Simulation summary

With PBE, we obtain for EuLi2O4Si (I-42m, tetragonal) a V/N of 11.4 Å³/atom.
Calculations on MgO6Sn2W (R3m, rhombohedral) with r2SCAN+rVV10 yield a V/N of 12.9 Å³/atom.
With r2SCAN, we obtain for GdPt2 (P6_3/mmc, hexagonal) a V/N of 19.0 Å³/atom. In experiments on GdPt2 (Fd-3m), the volume is 18.54 Å³/atom (diffraction).
With r2SCAN+rVV10, we obtain for Br4KLi3 (Pmn2_1, orthorhombic) a V/N of 28.0 Å³/atom.
With r2SCAN, we obtain for Ga2Ru3W (C2/m, monoclinic) a V/N of 14.0 Å³/atom.
With r2SCAN+rVV10, we obtain for BiCdClO2 (I4mm, tetragonal) a V/N of 17.7 Å³/atom. When BiCdClO2 (P21/m) is measured, the volume is 18.65 Å³/atom (293 K, diffraction).
Calculations on LiRhF4 (P21/c) with r2SCAN+rVV10 yield a V/N of 10.7 Å³/atom.
With r2SCAN+rVV10, we obtain for AuScP2Se6 (P-31c) a V/N of 24.1 Å³/atom.
Calculations on MnVO4 (Pnc2) with r2SCAN yield a V/N of 9.6 Å³/atom.
With r2SCAN+D4, we obtain for F3HSi (C2/m, monoclinic) a V/N of 14.4 Å³/atom.
With r2SCAN, we obtain for Fe3O8Pb2 (C2/m, monoclinic) a V/N of 12.4 Å³/atom.
Calculations on Cs2FeSbSe4 (P-1) with r2SCAN+rVV10 yield a V/N of 34.7 Å³/atom.
With r2SCAN, we obtain for H4Mg4NiSi (C2/m, monoclinic) a V/N of 12.8 Å³/atom.
With PBEsol, we obtain for WO2Cl2 (Fmm2) a V/N of 21.8 Å³/atom.
Calculations on O3SiSr3 (I-42m, tetragonal) with r2SCAN yield a V/N of 18.5 Å³/atom.
Calculations on Br3HSi (P2_12_12_1, orthorhombic) with r2SCAN+D4 yield a V/N of 28.9 Å³/atom.